Experiment gives AgF (Fm-3m) a = 4.93 Å (NaCl type). At the vdW-DF3-opt2 level, rock-salt AgF [Fm-3m] shows a lattice constant a of 4.936 Å.

Experiment gives Nd2Ti2O7 (P21) a = 7.67, b = 5.46, c = 12.99 Å (on the paper's own axes). At the DFT (LDA) level, monoclinic neodymium dititanate (Nd2Ti2O7) [#4] shows a lattice constant a of 7.583 Å, a unit-cell parameter b of 5.402 Å, a cell length c of 12.883 Å and a beta of 98.54 degrees.

As measured, GdVO4 (I41/amd) has a = 7.223, c = 6.374 Å (293 K, diffraction). At the vdW-DF2 level, zircon gadolinium vanadate shows a lattice constant a of 7.354 Å and a cell length c of 6.508 Å.

When Fe2B (I4/mcm) is measured, a = 5.109, c = 4.249 Å (tetragonal I4/mcm, 0 K). At the r2SCAN+rVV10 level, CuAl2-type diiron boride shows a lattice constant a of 5.078 Å and a cell length c of 4.225 Å.

In experiments on ScF3 (Pm-3m), a = 4.011 Å (cubic ReO3-type, synchrotron X-ray powder diffraction). At the hybrid DFT (HSE06) level, ReO3-type scandium fluoride shows a lattice constant a of 4.033 Å.

As measured, Nb2K4S11 (Pca21) has a = 13.107, b = 7.471, c = 17.966 Å (293 K, diffraction, on the paper's own axes). At the DFT (LDA) level, orthorhombic Nb2K4S11 [#29] shows a lattice constant a of 12.823 Å, a unit-cell parameter b of 7.256 Å and a cell length c of 17.330 Å.

In the lab, Sn3Ce (Pm-3m) shows a = 4.72 Å (cubic). According to optB88-vdW, cubic Sn3Ce [#221] has a lattice constant a of 4.739 Å.

Experimentally, Pd3P2S8 (P-3m1) has a = 6.836, c = 7.239 Å (diffraction). According to PBE0, trigonal palladium thiophosphate (Pd3P2S8) [#164] has a lattice constant a of 7.182 Å and a cell length c of 7.468 Å.

Experimentally, La4FeSb2S10 (Pbcm) has a = 15.066, b = 7.59, c = 13.341 Å (293 K, diffraction, on the paper's own axes). According to PBE0, La4FeSb2S10 [Pbcm] has a lattice constant a of 15.049 Å, a unit-cell parameter b of 7.640 Å and a cell length c of 13.384 Å.

As measured, YbFeO3 (Pnma) has a = 5.557, b = 7.57, c = 5.231 Å (powder XRD, on the paper's own axes). According to PBE+U, orthoferrite YbFeO3 [Pnma] has a lattice constant a of 5.619 Å, a unit-cell parameter b of 7.633 Å and a cell length c of 5.311 Å.

Experiment gives MnGeO3 (Pbca) a = 5.437, b = 19.245, c = 9.228 Å (diffraction, on the paper's own axes). According to DFT (r2SCAN), MnGeO3 [Pbca] has a lattice constant a of 5.466 Å, a unit-cell parameter b of 19.298 Å and a cell length c of 9.253 Å.

Experimentally, Hg3Bi2S2Cl8 (C2/m) has a = 12.938, b = 7.383, c = 9.261 Å (on the paper's own axes). At the optB86b-vdW level, monoclinic Hg3Bi2S2Cl8 [#12] shows a lattice constant a of 13.047 Å, a unit-cell parameter b of 7.432 Å, a cell length c of 9.319 Å and a beta of 117.26 degrees.

Measurements on KVO3 (Pbcm) find a = 5.176, b = 10.794, c = 5.68 Å (diffraction, on the paper's own axes). At the revPBE+D3 level, orthorhombic potassium metavanadate (KVO3) [#57] shows a lattice constant a of 5.257 Å, a unit-cell parameter b of 10.711 Å and a cell length c of 5.700 Å.

When NiB (Cmcm) is measured, a = 2.925, b = 7.396, c = 2.966 Å (diffraction, on the paper's own axes). At the revTPSS level, CrB-type nickel monoboride shows a lattice constant a of 2.883 Å, a unit-cell parameter b of 7.326 Å and a cell length c of 2.961 Å.

In experiments on GaY (Cmcm), a = 4.302, b = 10.86, c = 4.073 Å (on the paper's own axes). According to revPBE, orthorhombic GaY [#63] has a lattice constant a of 4.373 Å, a unit-cell parameter b of 10.989 Å and a cell length c of 4.101 Å.

At the DFT-PBE level, Tl4Ta2S11 [P-1] shows a lattice constant a of 8.233 Å, a unit-cell parameter b of 9.207 Å, a cell length c of 13.502 Å, an interaxial angle alpha of 72.26 degrees and a beta of 89.24 degrees.

Experiment gives CoSb3 (Im-3) a = 9.039 Å (skutterudite, 298 K). At the OFR2 level, cobalt triantimonide skutterudite shows a lattice constant a of 8.997 Å.

When PdSe2 (Pbca) is measured, a = 5.72, b = 5.8, c = 7.67 Å (diffraction, on the paper's own axes). At the r2SCAN+D4 level, orthorhombic palladium diselenide [#61] shows a lattice constant a of 5.762 Å, a unit-cell parameter b of 5.896 Å and a cell length c of 7.890 Å.

Experimentally, SnPt (P63/mmc) has a = 4.111, c = 5.439 Å (NiAs type (B8), X-ray diffraction). At the hybrid DFT (HSE06) level, niggliite (SnPt) shows a lattice constant a of 4.125 Å and a cell length c of 5.470 Å.

When UO (Fm-3m) is measured, a = 4.92 Å (NaCl type, 298 K). According to HSE06+D3, rock-salt uranium monoxide has a lattice constant a of 4.822 Å.

In the lab, Ag2PdO2 (Immm) shows a = 3.008, b = 4.555, c = 9.898 Å (diffraction, on the paper's own axes). According to rVV10, Ag2PdO2 [Immm] has a lattice constant a of 3.060 Å, a unit-cell parameter b of 4.629 Å and a cell length c of 10.076 Å.

As measured, LiOH (P4/nmm) has a = 3.55, c = 4.33 Å (PH4I type (B10)). According to HSE06+D3, tetragonal lithium hydroxide (LiOH) [#129] has a lattice constant a of 3.468 Å and a cell length c of 4.075 Å.

According to r2SCAN0, jadarite (LiNaHSiB3O8) has a lattice constant a of 6.715 Å, a unit-cell parameter b of 13.728 Å, a cell length c of 7.640 Å and a beta of 124.18 degrees.

As measured, BaTm2ZnO5 (Pnma) has a = 12.258, b = 5.684, c = 7.01 Å (diffraction, on the paper's own axes). According to RPBE, BaTm2ZnO5 [Pnma] has a lattice constant a of 12.391 Å, a unit-cell parameter b of 5.742 Å and a cell length c of 7.139 Å.

Experimentally, GdScS3 (Pnma) has a = 7.036, b = 9.457, c = 6.383 Å (diffraction, on the paper's own axes). At the BLYP level, GdScS3 [Pnma] shows a lattice constant a of 7.125 Å, a unit-cell parameter b of 9.754 Å and a cell length c of 6.574 Å.

When TlInSe2 (I4/mcm) is measured, a = 8.075 Å. According to DFT-PBEsol, TlSe-type thallium indium diselenide has a lattice constant a of 7.986 Å and a cell length c of 6.812 Å.

When K (Im-3m) is measured, a = 5.33 Å (bcc). According to PBE+D3, bcc potassium has a lattice constant a of 5.162 Å.

In experiments on AlHfPd2 (Fm-3m), a = 6.373 Å (polycrystal, powder X-ray diffraction). At the revPBE+D3 level, L21 AlHfPd2 shows a lattice constant a of 6.330 Å.

Measurements on MnCO3 (R-3c) find a = 4.777, c = 15.664 Å (calcite type (rhodochrosite), 299 K, X-ray diffraction). At the DFT (r2SCAN) level, rhodochrosite (manganese carbonate) [#167] shows a lattice constant a of 4.770 Å and a cell length c of 15.587 Å.

As measured, Ta4Ba5O15 (P-3m1) has a = 5.79, c = 11.802 Å (powder XRD). According to DFT-PBE, hexagonal perovskite Ta4Ba5O15 has a lattice constant a of 5.840 Å and a cell length c of 11.958 Å.

In the lab, GaNb4S8 (F-43m) shows a = 10.02 Å (X-ray diffraction). According to r2SCAN+D3, GaNb4S8 [F-43m] has a lattice constant a of 9.969 Å.

Measurements on NiY (Pnma) find a = 7.156, b = 4.124, c = 5.515 Å (diffraction, on the paper's own axes). According to r2SCAN0, FeB-type NiY has a lattice constant a of 6.990 Å, a unit-cell parameter b of 4.191 Å and a cell length c of 5.430 Å.